We ran HSE06 hybrid DFT on Cd-site Se (Se_Cd) in chalcopyrite CdSnAs₂ (1 in 8) and found that its theoretical widest gap near the Fermi level is 0.466 eV and its theoretical gap between filled and empty levels is 0.466 eV. Experiment gives undoped CdSnAs2 (chalcopyrite, I-42d) a band gap of 0.26 eV.
When ScGa₂AlO₆ in C2/c is calculated with DFT-LDA, the theoretical widest gap near the Fermi level is 3.169 eV and the theoretical gap between filled and empty levels is 3.169 eV.
When As substituting for Sb in Lu3Au3Sb4 in I-43d (1 in 16) is calculated with HSE06 hybrid DFT, the theoretical widest gap near the Fermi level is 1.012 eV and the theoretical gap between filled and empty levels is 1.012 eV.
When Hf3S2Se2Te2 in C2 is calculated with optB88-vdW, the theoretical widest gap near the Fermi level is 0.268 eV and the theoretical gap between filled and empty levels is 0.268 eV.
When Si substituting for Sb in Cs4Au2AsSb in Amm2 (1 in 4) is calculated with DD-r²SCANH, the theoretical widest gap near the Fermi level is 1.314 eV, the theoretical gap between filled and empty levels is 1.314 eV, the net spin moment of the cell is 1 μB and the largest spin moment on one atom is 0.236 μB.
When C substituting for N in BaZrN2 in I-42d (6.25% C) is calculated with HSE06 hybrid DFT, the theoretical widest gap near the Fermi level is 1.488 eV, the theoretical gap between filled and empty levels is 0.989 eV, the net spin moment of the cell is 1 μB and the largest spin moment on one atom is 0.303 μB. Experiment gives undoped BaZrN2 (P4/nmm) a band gap of 1.97 eV (polycrystal, optical absorption edge).
We ran optB88-vdW on monoclinic MnGeO₃ (remark: not the ground state) and found that its theoretical widest gap near the Fermi level is 0.267 eV and its theoretical gap between filled and empty levels is 0.267 eV.
When Pb2CdS3 in Immm is calculated with GW (G₀W₀@HSE06), the theoretical widest gap near the Fermi level is 1.435 eV and the theoretical gap between filled and empty levels is 1.435 eV.
When a neutral Se-site vacancy (V_Se) (site 2 of 2) in MgZn₅Se₂Te₄ in P3m1 (36-atom cell) is calculated with RS-DDH, the theoretical widest gap near the Fermi level is 1.954 eV and the theoretical gap between filled and empty levels is 1.954 eV.
When Al-site Hg (Hg_Al) in AuAlS₂ in Ibam (1 in 8) is calculated with r2SCAN meta-GGA, the theoretical widest gap near the Fermi level is 1.687 eV and the theoretical gap between filled and empty levels is 0.000 eV.
We ran PBEsol+SOC on alpha-Al2O3 in R-3c and found that its theoretical widest gap near the Fermi level is 6.166 eV and its theoretical gap between filled and empty levels is 6.166 eV. In experiments on Al2O3 (R-3c), the band gap is 9.0 eV (α (corundum), approximate value).
When Ag₂GeS₃ in Cmc2₁ is calculated with HISS, the theoretical widest gap near the Fermi level is 2.362 eV and the theoretical gap between filled and empty levels is 2.362 eV. In the lab, Ag2GeS3 (Cmc21) shows a band gap of 1.98 eV (optical absorption edge).
When Se-site As (As_Se) in Bi₃SbSeTe₅ in R3m (1 in 4) is calculated with HSE06+D3(BJ), the theoretical widest gap near the Fermi level is 0.438 eV and the theoretical gap between filled and empty levels is 0.000 eV.
When a neutral S vacancy (site 3 of 4) in GeSb4S7 in P-3m1 (36-atom cell) is calculated with rev-vdW-DF2, the theoretical widest gap near the Fermi level is 0.287 eV and the theoretical gap between filled and empty levels is 0.287 eV.
We ran HSE06 hybrid DFT on fergusonite LuNbO4 in C2/c and found that its theoretical widest gap near the Fermi level is 5.223 eV and its theoretical gap between filled and empty levels is 5.223 eV.
When neutral interstitial F (Fᵢ) in ZnTiN₂ in I4̄2d (40-atom cell) is calculated with HSE06 hybrid DFT, the theoretical widest gap near the Fermi level is 2.487 eV, the theoretical gap between filled and empty levels is 0.000 eV and the largest spin moment on one atom is 0.142 μB.
When Si-site Mn (Mn_Si) in thortveitite-type Sc₂Si₂O₇ (1 in 6) is calculated with DFT (PBEsol), the theoretical widest gap near the Fermi level is 0.722 eV and the theoretical gap between filled and empty levels is 0.722 eV.
We ran LC-ωPBE on CdHgSeTe in P1 and found that its theoretical widest gap near the Fermi level is 5.080 eV and its theoretical gap between filled and empty levels is 5.080 eV.
We ran HSE06 hybrid DFT on O-site S (S_O) (site 2 of 3) in La₂YLuO₆ in P2₁/c (4.17% S) and found that its theoretical widest gap near the Fermi level is 5.597 eV and its theoretical gap between filled and empty levels is 5.597 eV.
When Ca2MoO5 in C2 is calculated with r²SCAN+D3(BJ), the theoretical widest gap near the Fermi level is 3.312 eV and the theoretical gap between filled and empty levels is 3.312 eV.
We ran rev-vdW-DF2 on Al-site Sn (Sn_Al) (site 9 of 9) in ordered In₀.₁Al₀.₉Sb in P1 (1 in 18) and found that its theoretical widest gap near the Fermi level is 0.251 eV and its theoretical gap between filled and empty levels is 0.000 eV.
When Te-site Bi (Bi_Te) (site 7 of 7) in WMo₃STe₇ in P1 (1 in 28) is calculated with rVV10 (remark: doubtful: it relaxed to a cell whose proportions differ from the given one's by over 8%), the theoretical widest gap near the Fermi level is 0.469 eV and the theoretical gap between filled and empty levels is 0.000 eV.
We ran B3PW91 on Al₅B₂₀C₂N₂₃ in P1 (middle pair) and found that its theoretical widest gap near the Fermi level is 2.419 eV and its theoretical gap between filled and empty levels is 1.773 eV.
We ran HSE06+D3(BJ) on Te-site Sb (Sb_Te) (site 5 of 5) in ordered Bi₂S₀.₅Te₂.₅ in P1 (1 in 15) and found that its theoretical widest gap near the Fermi level is 0.442 eV and its theoretical gap between filled and empty levels is 0.000 eV.